First-principles data

Ti-Ni-Ga compound TiNiGa [I4mm] / DFT (PBEsol) / V/N 13 Å^3/atom; vs lab value: TiNiGa (P-62m): volume = 14.08 Å³/atom (diffraction)